Computed values

Q: What does DFT (PBE) give for a nanosheet of ScSbSeSTe?
A: The hole effective mass (harmonic mean over directions) is 0.226 m0.

Task: estimate the r²SCAN+rVV10 result for MoReS4 (space group P-6m2).
Answer: magnetization M 0.14 μB/atom

Task: estimate the DFT (r2SCAN) result for WZ InP.
Answer: cell parameter a 4.169 angstrom, c-axis length 6.843 angstrom, crystallographic density Dx 4.702 g/cc and average nearest-neighbor distance ⟨dNN⟩ 2.555 angstrom
In the lab, InP (P63mc) shows a = 4.142, c = 6.801 Å (nanostructure, X-ray diffraction). In the lab, InP (zincblende, F-43m) shows a density of 4.81 g/cm³ (298 K).

Q: What does DFT (LDA) give for ordered Si0.75Sn0.25 (space group No. 115) (remark: doubtful: the gap is so narrow that the bands may be crossed or inverted)?
A: The calculated E_gap is 0.08 eV.

Task: estimate the DFT (r2SCAN) result for theta-TaN (+2.4% axial strain in the [0001] direction) (remark: without LO-TO splitting).
Answer: top zone-centre optical mode 508 1/cm

Task: estimate the DFT (PBEsol) result for BaPbTi2O6 (space group No. 123) ((001)-plane biaxial strain: -1.5%).
Answer: cell parameter a 3.892 angstrom, c-axis length 7.983 angstrom, crystallographic density Dx 7.364 g/cc, average nearest-neighbor distance ⟨dNN⟩ 2.117 angstrom, shortest Ti nearest-neighbour distance 1.946 angstrom and first-shell Ti bond distance (max.) 2.023 angstrom

Task: estimate the DFT (PBEsol) result for TiW (space group Cmmm).
Answer: lowest q = 0 optical phonon frequency ν_opt (minus sign if imaginary) 153.7 1/cm

Q: What does PET-MAD-S 1.6 (machine-learned potential) give for hexagonal CsMgCl3 (+0.75% axial strain in the [0001] direction)?
A: The E_strain is 0.278 meV/atom and the σ (uniaxial, tension positive) is 0.427 GPa.

Task: estimate the GLLB-SC result for Cd3Zn3TeS2Se3 (space group P31m).
Answer: hole effective mass (harmonic mean over directions) 0.335 m0

Task: estimate the DFT (PBEsol) result for ordered Hf0.5Ti0.5GeO4 (space group No. 12) ((010)-plane biaxial strain: -2%).
Answer: volume per atom 10.2 Å³ per atom

Q: What does PBE+D3(BJ) give for ordered PtTe0.5Se1.5 (space group No. 10) ((001) in-plane biaxial strain of +2%, no out-of-plane cell relaxation)?
A: The E_strain is 12.06 meV/atom and the mean in-plane normal stress in the tension-positive convention is 4.457 GPa.

Q: What does optB88-vdW give for MgFBr (space group P63/mmc) (+2.4% uniaxial strain along [1-100])?
A: The calculated minimum vertical band gap is 3.523 eV.

Q: What does DFT (r2SCAN) give for HgCdSeTe (space group Pm)?
A: The volume per atom is 32.3 Å³ per atom.

Task: estimate the AM05 result for HfSi5N8 (space group No. 82).
Answer: effective mass of electrons 0.84 m0

Q: What does DFT (PBE) give for Zr3Fe3B (space group Fd-3m)?
A: The largest single-site spin moment (m_max) is 2.250 Bohr magnetons.

Q: What does PET-MAD-S 1.6 (machine-learned potential) give for Hf2TaNbN4 (space group P-6m2)?
A: The volume per atom is 11.0 Å³ per atom.

Q: What does DFT (r2SCAN) give for ordered PbSi0.5Ge1.5 (space group No. 156)?
A: The crystallographic density Dx is 6.529 g/cc, the average nearest-neighbor distance ⟨dNN⟩ is 2.580 angstrom, the cell parameter a is 4.267 angstrom, the c-axis length is 21.30 angstrom and the mean distance d_avg of the 4 nearest atoms from the Pb site is 2.679 angstrom.

Task: estimate the SevenNet-0 (machine-learned potential) result for Mg2TlAlI8 (space group Cmmm) (remark: without LO-TO splitting).
Answer: top zone-centre optical mode 261 1/cm

Q: What does PBE0 give for Pb2TiSnO6 (space group No. 225)?
A: The calculated minimum vertical band gap is 4.890 eV.

Q: What does DFT (PBEsol) give for NiAl2 (space group No. 164) (-2.4% axial strain in the [0001] direction)?
A: The lowest q = 0 optical phonon frequency ν_opt (minus sign if imaginary) is 183.4 1/cm.

Q: What does DFT (PBEsol) give for Al4PAs3 (space group Amm2) (+1.5% biaxial strain in the (001) plane)?
A: The volume per atom is 22.6 Å³ per atom.

Task: estimate the DFT (LDA) result for monoclinic InSe (space group No. 12) (+2.25% axial strain in the [010] direction).
Answer: calculated E_gap 0.41 eV
Measurements on unstrained InSe (γ (InSe-I)) find a band gap of 1.27 eV (298 K).

Task: estimate the DFT (r2SCAN) result for a nanosheet of TiSnTaS6 (+3.6% equibiaxial in-plane strain).
Answer: average nearest-neighbor distance ⟨dNN⟩ 2.429 angstrom, thickness t measured between outermost atomic centres 2.711 angstrom, shortest Ti nearest-neighbour distance 2.413 angstrom and first-shell Ti bond distance (max.) 2.581 angstrom

Task: estimate the DFT (LDA) result for a nanosheet of MoW2Te6.
Answer: VBM depth below vacuum 4.98 eV